Computed values

According to r2SCAN meta-GGA, tetragonal barium molybdate has a highest Γ-point phonon frequency without LO–TO splitting of 907 cm^-1, a frequency of the most intense Raman mode in the 120–400 cm⁻¹ range of 321 cm^-1, a differential Raman cross-section per unit volume of the most intense peak between 120 and 400 cm⁻¹ of 148.1 10⁻⁹ per cm and steradian, a total Raman dS/dΩ (non-LO modes, 120–400 cm⁻¹) of 364.1 10⁻⁹ per cm and steradian and an integrated intensity of the strongest Raman peak between 120 and 400 cm⁻¹ relative to the whole spectrum of 19 %. In the lab, it shows a highest zone-centre phonon of 892 cm⁻¹ (spontaneous Raman). According to PBEsol, Reuss's bound at 300 K, tetragonal PrPaB4C4 [P4/m] has a Reuss-averaged bulk modulus at 300 K (PBEsol) of 181 GPa. According to r2SCAN+rVV10, orthorhombic KCuHfSe3 [Cmcm] has an E_form of -1.29 eV per atom. At the r2SCAN with independent particles and G0W0's gap, at long wavelengths level, monoclinic AgMgF5 [C2/c] (gap: G0W0, wavelength: 589, thickness: 500) shows an independent-particle refractive index in the long-wavelength limit of 1.63 and an IPA birefringence Δn(0) in the static limit of 0.318. According to r2SCAN meta-GGA, Hg2Cd [P6222] has a volume per atom of 23.7 Å^3/atom. At the r2SCAN+rVV10 level, W2O2BrCl3 [Cm] shows a theoretical bandgap energy of 0.00 eV. According to DFT (PBEsol), orthorhombic HfZnAl [Imma] has an ω_log of 16.1 meV and a twice the first moment of the Eliashberg function α²F(ω) of 119 meV². At the isotropic Eliashberg theory in PBEsol level, tetragonal TiNb2B2 [P4/mbm] shows a superconducting transition temperature from isotropic Eliashberg theory of 0.5 K. According to r2SCAN meta-GGA, orthorhombic Th2Tc3Ga [Cmcm] has a net magnetic moment μ of 0.00 μ_B/atom. At the r2SCAN meta-GGA level, Ca3Cu2FeN4 [P-4m2] shows a volume per atom of 14.0 Å^3/atom. According to r2SCAN+rVV10, monoclinic arsenic trioxide [Cc] has an E_form of -1.29 eV per atom. Measurements on As2O3 (P21/c) find a formation enthalpy of -654.7 kJ/mol (298.15 K, critical compilation of thermochemical measurements). At the DD-r2SCANH level, monoclinic calcium dialuminate [C2/c] shows an Eg^dir − Eg (DD-r2SCANH) of 0.00 eV. According to HSE06 hybrid DFT, tetragonal BeICl [I41/acd] has a theoretical bandgap energy of 5.60 eV. At the r2SCAN+rVV10 level, trigonal Pb2SeBr2 [P-3m1] shows a theoretical bandgap energy of 1.70 eV. At the r2SCAN, from the optical spectrum level, orthorhombic LiCaCd [Pnma] shows an ωp,intra of 4.46 eV. At the r2SCAN meta-GGA level, cubic Ba8Ge [Fm-3m] shows a maximum local magnetic moment of 0.10 μ_B, a Js of 0.03 T and an abs(P(EF)) of 46 %. According to r2SCAN meta-GGA, Ba2TiSnO6 [R-3m] has a theoretical Kane energy at the minimum direct band gap of 0.00 eV. According to rev-vdW-DF2, tetragonal Cu2MoTe4 [I-42m] has a theoretical bandgap energy of 0.31 eV. According to r2SCAN meta-GGA, tetragonal Hf2Nb3Ag [P4/mmm] has a volume per atom of 19.2 Å^3/atom. At the the learned potential PET-MAD, at its own relaxed structure and not DFT's level, tetragonal Ba4Te5I2 [I4/mmm] shows a MLIP-relaxed volume of 38.92 Å^3/atom, a MLFF-predicted E_form after MLFF relaxation of -1.672 eV per atom and an energy relative to competing phases from a machine-learning potential at its own optimized geometries of 98 meV per atom. At the DFT (PBEsol) level, rhombohedral Ba4ThTi3O12 [R3m] (window: 120 400) (remark: with a line 94% as strong at 255 cm⁻¹) shows a frequency of the most intense Raman mode in the 120–400 cm⁻¹ range of 332 cm^-1. At the r2SCAN+rVV10 level, hexagonal Nd3AgSiS7 [P63] shows a hydrostatic charge constant (dh) of 1.4 pC/N, a minimum principal strain per unit electric field along the polar axis of -4.5 pC/N, a largest shear component of the piezoelectric tensor dij of 10.6 pC/N and a highest piezoelectric coupling k² for thickness-shear vibration of 2.6 %. According to a relaxation time of 10 fs in r2SCAN with spin-orbit coupling, rhombohedral cesium hexafluoroniobate [R-3] (temperature: 600, doping: 21) has a peak thermoelectric power factor (PF) for electrons at 600 K with a constant relaxation time of 10 fs of 2.4 μW/(cm K²) and a (S²σ)_max for hole doping (CRTA, τ = 10 fs, T = 600 K) of 8.0 μW/(cm K²). According to r2SCAN meta-GGA, monoclinic WMo2Te6 [Cm] has an optical dielectric constant calculated with r2SCAN of 16.91. According to r2SCAN meta-GGA, hexagonal erbium aluminate [P63/mmc] has a volume per atom of 11.5 Å^3/atom. At the the learned potential PET-MAD, at its own relaxed structure and not DFT's level, orthorhombic Ca2WH7 [Fmm2] shows a MLIP-relaxed volume of 11.04 Å^3/atom, a MLFF-predicted E_form after MLFF relaxation of -0.375 eV per atom and an energy relative to competing phases from a machine-learning potential at its own optimized geometries of 31 meV per atom. At the r2SCAN meta-GGA level, monoclinic sodium azide [Cm] shows a volume per atom of 14.1 Å^3/atom. At the HSE06 hybrid DFT level, tetragonal cesium tetrafluorobromate [I4/mcm] shows a volume per atom of 23.3 Å^3/atom. According to r2SCAN meta-GGA, tetragonal InPb2Sn [P4/mmm] has a volume per atom of 29.2 Å^3/atom. According to r2SCAN+rVV10 with independent particles and HSE06's gap, orthorhombic Ca2BCF3 [Cmce] has an IPA optical dielectric constant of 4.79, a spread of the absorption onset energy E_onset between polarisations of 2.50 eV, a maximum theoretical power conversion efficiency (PCE) of a solar absorber layer 500 nm thick of 25.6 % and an α(589 nm) of 33.21 per μm. At the G0W0 from r2SCAN, before the exciton level, tetragonal Cs3LaI4Br2 [P-4] shows a theoretical G0W0 band gap without excitonic effects of 6.04 eV. At the r2SCAN meta-GGA level, cubic NaWO3 [Im-3] shows a ρph(300 K) along the best-conducting direction (r2SCAN) of 7.73 μΩ·cm, a maximum-to-minimum directional resistivity ratio from the r²SCAN functional of 1, a phonon contribution to the resistivity at 77 K (Ziman formula, r2SCAN meta-GGA) of 0.49 μΩ·cm, a r2SCAN relative temperature coefficient of the electron-phonon resistivity, d(ln ρ)/dT, at 300 K of 0.516 % per K, a r2SCAN Drude scattering time τ at 300 K of 22.2 fs and a Drude plasma frequency calculated with r2SCAN of 5.34 eV.